Simulation summary

Compound, Symmetry, Case, Method, Remark, Result, expt.
Ga5InN6, P3m1, -, PBEsol, -, harmonic average of the effective mass of holes over crystal directions 0.457 m_e, -
Sb2Se2Te, -, nanosheet, LDA, -, lattice constant a 4.048 Å; mean nearest-neighbour distance 2.872 Å; vertical height h between the lowest and highest atoms 6.890 Å, -
ScPb2NbO6, Amm2, "-1.5% biaxial strain in the (001) plane, other dimensions held", PBEsol, doubtful, effective mass of electrons 1.01 m_e, -
fluorite-type CoSi2, -, -, LDA, -, average DOS within approximately ±0.2 eV of the Fermi level 0.333 states/eV per atom; Fermi-surface average of vF 7.655 10⁵ m/s; GH 75.58 GPa; VRH Young's modulus 201.9 GPa; single-crystal elastic constant C11 274.7 GPa; single-crystal elastic constant C12 169.3 GPa, "Young's modulus = 160 GPa, C11 = 225 GPa (single crystal, 298 K, ultrasonic), C12 = 138 GPa (single crystal, 298 K, ultrasonic)"
ordered Cd0.5Mg0.5SnO2, "Imm2, No. 44", -, LDA, doubtful: it includes the strain energy of another functional's geometry, E_form -1.60 eV/atom, -
SiGe, Cm, -, SevenNet-l3i5 (machine-learned potential), -, bulk modulus K 78 GPa, -
ordered MoSe1.25S0.75, "Cm, No. 8", -, GFN1-xTB (tight binding), doubtful, effective mass of electrons 0.92 m_e, -
NaCl-type SeSn, -, -, rev-vdW-DF2, -, crystal density 6.029 g/cm^3; mean nearest-neighbour distance 3.008 Å; lattice constant a 6.016 Å; mean bond length between the Se site and its 4 nearest neighbours 3.008 Å, "a = 6.02 Å (cF8); SeSn (orthorhombic distorted rock salt, Pnma): density = 6.18 g/cm³ (300 K)"
ordered In0.8Ga0.2P0.2As0.8, "I4mm, No. 107", +2.25% biaxial strain parallel to (001), PBE, -, volume 23.3 Å3/atom, -
γ-AlTi, "P4/mmm, No. 123", pressure: 9 GPa, LDA, -, average DOS within approximately ±0.2 eV of the Fermi level 0.879 states/eV per atom; Fermi-surface average of vF 3.773 10⁵ m/s, -
NaNi4F13, I-4, -, PBE+U, -, E_form -1.86 eV/atom, -
Ca3CdO4, "Cmmm, No. 65", under uniaxial strain of -0.5% in the [100] direction, PBEsol, without LO-TO splitting, highest-frequency Γ mode without LO–TO splitting 469 cm-1, -
L12-ordered AgAu3, -, -, EAM (force field), -, polycrystalline longitudinal sound velocity 3.395 km/s; vt (polycrystal) 1.366 km/s; ΘD (elastic) 179.8 K, -
Co2O4PdPt, "C2/m, No. 12", -1% biaxial strain parallel to (010), LDA, -, volume 9.7 Å3/atom, -
CuZr, Cm, -, PET-MAD-S 1.6 (machine-learned potential), -, E_form -0.15 eV/atom, -
CPbSeTi, "R3m, No. 160", +0.75% biaxial strain parallel to (0001), rev-vdW-DF2, -, volume 24.8 Å3/atom, -
Al2GaO6Sc, "R3, No. 146", -2.25% biaxial strain parallel to (0001), PBEsol, -, ΔE vs. the undeformed cell 15.47 meV atom⁻¹; mean biaxial stress (tension positive) -11.35 GPa, -
wurtzite SZn, "P63mc, No. 186", -, AM05, -, bulk modulus K 75 GPa, bulk modulus = 76 GPa (single crystal)
B4Fe7Ni, "Amm2, No. 38", pressure: 5 GPa, PET-OMat-S (machine-learned potential), -, volume 8.8 Å3/atom, -
O2Si, "Ima2, No. 46", -1.6% biaxial strain parallel to (001), GLLB-SC, -, calculated lowest direct bandgap 10.53 eV, "unstrained O2Si (P42/mnm): optical gap = 8.75 eV (single crystal, 290 K, optical absorption threshold)"
GdLaLi2Si3, "Cmcm, No. 63", -, PBE+U, -, volume 19.8 Å3/atom, -
Pb3Zn3S5Se, P3m1, -, MACE-MPA-0 (machine-learned potential), -, volume 27.3 Å3/atom, -
ordered BaZr0.5Ti0.5O3, "P4mm, No. 99", "-3.6% biaxial strain parallel to (001), zero out-of-plane strain", PBE, -, mean nearest-neighbour distance 2.143 Å; minimum first-shell distance around Zr 2.008 Å; longest Zr–neighbour distance in the first coordination sphere 2.261 Å, -
Ge6Ta3V7, "P-62m, No. 189", -, PBEsol, -, average DOS within approximately ±0.4 eV of the Fermi level 0.739 states/eV per atom, -